Simulation summary

At the HSE06 hybrid DFT level, Al1 K1 S2 [R$\bar{3}$m] shows a formation energy of -1.26 eV/atom. According to AM05, Pt1 Zn2 [I4/mmm] (remark: doubtful: it includes the strain energy of another functional's geometry) has a formation energy of -0.32 eV/atom. According to PET-OMat-S (machine-learned potential), Si4 Ti3 [I4/mmm] has a formation energy of -0.39 eV/atom. According to HSE06 hybrid DFT, Ba2 H7 Tc1 [Cm] has a CBM effective mass of 0.92 m_e. According to r2SCAN meta-GGA, Cd1 Hg3 Se2 Te2 [R3m] has an a of 4.508 angstrom, a unit-cell edge length c of 44.10 angstrom, a mass density of 7.236 g/cc and an average nearest-neighbor distance ⟨d$_{NN}$⟩ of 2.719 angstrom. According to DFT (PBEsol), ordered Ge$_{1.5}$Si$_{1.5}$C [Cm] has a minimum optical phonon frequency ω$_{min}$ at the Γ point (imaginary modes negative) of 72.61 cm-1. According to DFT (PBEsol), C2 N3 Ti2 W3 [P$\bar{6}$m2] has an elastic stiffness constant C$_{33}$ of 773.8 GPa, an elastic stiffness constant C$_{44}$ of 152.4 GPa, a VRH Poisson's ratio of 0.260, a longitudinal sound speed in the polycrystalline material of 7.094 km s⁻¹, a transverse elastic wave velocity in the polycrystal of 4.040 km s⁻¹ and a θ$_{D}$ from the mean sound velocity of 619.7 K. According to AM05, Ba1 Nb2 O6 [C2/m] has an atomic volume of 15.6 A^3/atom. Measurements on Ba1 Nb2 O6 (P21/c) find a volume of 13.86 Å³/atom (diffraction). At the r2SCAN-L level, Y6BiO12 [R-3] (-1.6% uniaxial strain along [0001]) shows a D(E) averaged from about 0.4 eV below to about 0.4 eV above E$_{F}$ of 0.603 states/eV per atom. At the HSE06 hybrid DFT level, Nb1 Si4 V1 W2 [Pmm2] shows a calculated band gap of 0.00 eV. At the r2SCAN meta-GGA level, Ag2 Br2 Hg1 I2 [P1] (+0.75% isotropic strain within the (010) plane) shows a minimum optical phonon frequency ω$_{min}$ at the Γ point (imaginary modes negative) of 21.49 cm-1, a direction-averaged optical dielectric constant of 4.560 and an isotropically averaged refractive index n(λ → ∞) of 2.135. At the r2SCAN meta-GGA level, Ti4TaV3Mn2 [Amm2] (+3% uniaxial strain along [100]) shows a D(E) averaged from about 0.2 eV below to about 0.2 eV above E$_{F}$ of 1.265 states/eV per atom, an E$_{strained}$ − E$_{unstrained}$ of 6.606 meV per atom and a uniaxial tensile stress (negative in compression) of 4.651 GPa. At the MACE-MPA-0 (machine-learned potential) level, Cu2GaTlS4 [I-42m] shows a minimum optical phonon frequency ω$_{min}$ at the Γ point (imaginary modes negative) of 62.20 cm-1. According to SCAN, Ti2FeB6 [R-3m] has a net spin moment of 0.44 μ_B/atom. According to MACE-MPA-0 (machine-learned potential), Al4 Ir1 Pd3 [P4/mmm] has an atomic volume of 14.2 A^3/atom. According to rVV10, Ag1 Al1 C1 Cl4 O1 [P$\bar{1}$] has an atomic volume of 23.9 A^3/atom. At the MACE-MPA-0+D3(BJ) (machine-learned potential) level, Ca1 O4 Sc2 [Fd$\bar{3}$m] shows an atomic volume of 13.4 A^3/atom. Experimentally, Ca1 O4 Sc2 (Pnma) has a volume of 12.20 Å³/atom (diffraction). At the r2SCAN meta-GGA level, Y2TiNiCu2Al3 [Amm2] shows an atomic volume of 17.3 A^3/atom. According to MACE-MPA-0 (machine-learned potential), Ag1 Cu7 [Fm$\bar{3}$m] has a longitudinal sound speed in the polycrystalline material of 4.547 km s⁻¹, a transverse elastic wave velocity in the polycrystal of 2.245 km s⁻¹ and a θ$_{D}$ from the mean sound velocity of 320.3 K. According to r2SCAN meta-GGA, Ni7 Ru1 [Fm$\bar{3}$m] has a mass density of 9.570 g/cc, an average nearest-neighbor distance ⟨d$_{NN}$⟩ of 2.504 angstrom, an a of 7.083 angstrom and a ⟨d$_{NN}$⟩ (Ru site, 12-fold coordination) of 2.504 angstrom. At the DFT (PBEsol) level, Al1 Cu2 [Fm$\bar{3}$m] (remark: without LO-TO splitting) shows a highest phonon wavenumber at q = 0 (without LO–TO splitting) of 330 cm-1. At the r2SCAN meta-GGA level, GeSi4 [Imma] shows an a of 3.876 angstrom, a b-axis length of 3.878 angstrom, a unit-cell edge length c of 27.41 angstrom, a mass density of 2.982 g/cc and an average nearest-neighbor distance ⟨d$_{NN}$⟩ of 2.367 angstrom. According to DFT (PBEsol), Ag2 Au1 [C2/m] (remark: without LO-TO splitting) has a highest phonon wavenumber at q = 0 (without LO–TO splitting) of 169 cm-1. According to r2SCAN meta-GGA, full-Heusler Co$_{2}$MnGa (+1.6% uniaxial deformation along [110], cell otherwise fixed) has a net spin moment of 1.11 μ_B/atom. As measured, unstrained Co2MnGa (L21 full Heusler, Fm-3m) has a saturation moment per atom of 1 μB (single crystal, SQUID magnetometry).